Compound; Symmetry; System; Theory; Remark; Result; measured
ZnSiPAs; R3m; -; PET-OMat-S (machine-learned potential); without LO-TO splitting; top zone-centre optical mode 509 1/cm; -
cubic GaP; -; (110) surface plane, 21.1 Å film; DFT (r2SCAN); -; E_vac − E_CBM 4.19 eV; electron affinity = 3.74 eV ((110) face, photoemission ionisation energy less the band gap)
GeSi15; Cm; P substituting for Si (site 3 of 15), 1 in 45; DFT (r2SCAN); -; "lattice parameter along the a axis 17.56 Å; length of lattice vector b 3.889 Å; lattice parameter c 12.65 Å; average bond length at the dopant site (4 nearest neighbors) 2.385 Å; relative change in mean atomic volume -0.362 %"; -
hexagonal Y2O3; P-3m1, trigonal; (0001) surface plane, 11.6 Å film; DFT (r2SCAN); -; VBM depth below vacuum 6.60 eV; -
Al3GaN4; -; isolated sheet; hybrid DFT (HSE06); -; calculated band-gap energy 3.91 eV; -
Mo4S5Se3; P3m1, trigonal; -; GFN1-xTB (tight binding); doubtful: it relaxed to a cell whose proportions differ from the given one's by over 8%; "calculated largest energy gap near the Fermi level 0.377 eV; calculated energy gap between occupied and unoccupied states 0.377 eV"; -
FePd; R-3m, rhombohedral; (11-20) surface plane, 6.7 Å film; DFT (PBEsol); -; "avg. NN distance r_NN 2.543 Å; distance between the top and bottom atomic planes of the slab 5.350 Å; shortest nearest-neighbor distance 2.439 Å"; -
CsRbCd2Br6; Fm-3m, cubic; -; DFT (PBEsol); -; V/N 32.8 Å³/atom; -
Y2Sc2InN5; C2/m, monoclinic; -; DFT (PBEsol); -; "calculated largest energy gap near the Fermi level 0.671 eV; calculated energy gap between occupied and unoccupied states 0.671 eV"; -
SnSi7; P3m1, trigonal; -; GFN1-xTB (tight binding); -; density of states within about 0.4 eV of the Fermi energy 0.115 states/eV per atom; -
fcc Ti; -; (001) surface plane, 10.3 Å film; DFT (PBE); -; surface energy γ 1.59 J m⁻²; Ti (P63/mmc): mean surface energy = 1.7 J/m²
K2SnO3; Pnma, orthorhombic; neutral tin vacancy, 24-atom cell, from the pure elements; DFT (LDA); -; E_f 8.21 eV; -
Sb2Se2Te; R-3m, rhombohedral; isolated sheet, 3 layers; PBE0@PBE; -; calculated band-gap energy 1.05 eV; -
K2PdC2; P-3m1; neutral C vacancy, 30-atom cell; DFT (LDA); -; "calculated largest energy gap near the Fermi level 0.586 eV; calculated energy gap between occupied and unoccupied states 0.232 eV"; K2PdC2 (P-3m1): optical gap = 2.55 eV (at the absorption edge's inflection point, at an unstated temperature, by diffuse reflectance, on a powder)
6H-PbI2; P3m1, trigonal; tellurium dopant on an iodine site (site 3 of 6), 1 in 24; r²SCAN+rVV10; -; "total spin magnetic moment of the cell 1 μ_B; largest on-site spin moment 0.326 μ_B"; -
rhombohedral BiAlO3; R3c, rhombohedral; hafnium dopant on a bismuth site, 12.5% Hf; SCAN; -; "calculated largest energy gap near the Fermi level 3.246 eV; calculated energy gap between occupied and unoccupied states 0.000 eV"; -